First-principles data

ScBe₂B (Cmcm, No. 63), spin-orbit: if heavy by linear response in r2SCAN -> electron-phonon coupling constant λ 0.46
Ti5ON4 (R-3m) by linear response in PBEsol -> electron-phonon coupling constant λ 1.08
La2YMg2 (R-3m) by linear response in PBEsol -> electron-phonon coupling constant λ 0.48
Tc₅Si₃ (I4/mcm, No. 140) by linear response in PBEsol -> electron-phonon coupling constant λ 1.01
TmTa₅B₁₂ (Pmmm, No. 47) by linear response in PBEsol -> electron-phonon coupling constant λ 0.59
Zr₃Mo₃SiC₅ (R3m, No. 160) by linear response in r2SCAN -> electron-phonon coupling constant λ 1.19
rock-salt ScS by linear response in PBEsol -> electron-phonon coupling constant λ 0.72 [experiment: electron–phonon coupling constant = 0.61 (rocksalt, ceramic, by McMillan's formula, specific heat with McMillan formula)]
YZr2N3 (P4/nmm) by linear response in PBEsol -> electron-phonon coupling constant λ 0.67
Sc₄ZrC₂N₃ (R3̄m, No. 166), spin-orbit: if heavy by linear response in r2SCAN -> electron-phonon coupling constant λ 0.26
Sc2Tc2C3 (C2/m), spin-orbit: if heavy by linear response in r2SCAN -> electron-phonon coupling constant λ 0.48
Y₂NbC₂ (P3̄m1, No. 164), spin-orbit: if heavy by linear response in r2SCAN -> electron-phonon coupling constant λ 0.39
Ti₄NbN₄ (Cm, No. 8) by linear response in r2SCAN -> electron-phonon coupling constant λ 0.55
hcp Re by linear response in r2SCAN -> electron-phonon coupling constant λ 0.83 [experiment: electron–phonon coupling constant = 0.46 (by McMillan's formula)]
Sc3AsSe2 (Immm) by linear response in r2SCAN -> electron-phonon coupling constant λ 0.37
Ba₄O₃ (R3̄m, No. 166) by linear response in r2SCAN -> electron-phonon coupling constant λ 0.40
TiVC₂ (R3̄m, No. 166), spin-orbit: if heavy by linear response in r2SCAN -> electron-phonon coupling constant λ 0.57
LiB2C2 (P-3m1) by linear response in r2SCAN -> electron-phonon coupling constant λ 1.16
Ti₂NbC₂ (C2/c, No. 15) by linear response in r2SCAN -> electron-phonon coupling constant λ 0.40
Y₃C₂Cl₂ (R3̄m, No. 166), spin-orbit: if heavy by linear response in r2SCAN -> electron-phonon coupling constant λ 0.33
SrCa3Si8 (P-3m1) by linear response in r2SCAN -> electron-phonon coupling constant λ 0.20
Ti2Nb3B2 (Pmmn), spin-orbit: if heavy by linear response in r2SCAN -> electron-phonon coupling constant λ 0.83
Pd₃H₂ (R3̄c, No. 167), spin-orbit: if heavy by linear response in r2SCAN -> electron-phonon coupling constant λ 0.42
Zr₅O₂N (C2/c, No. 15) by linear response in r2SCAN -> electron-phonon coupling constant λ 0.47
LaCu₂P₂ (I4/mmm, No. 139) by linear response in r2SCAN -> electron-phonon coupling constant λ 0.49